crystal; space group; method; calculated direct gap E_g^dir [eV]; lab value
InBr (indium monobromide); Cmcm; r²SCAN; 1.64; smallest direct gap 2.33 eV (2 K, polarised reflection)
F4La2S2Sr; I4/mmm; r²SCAN; 2.23; -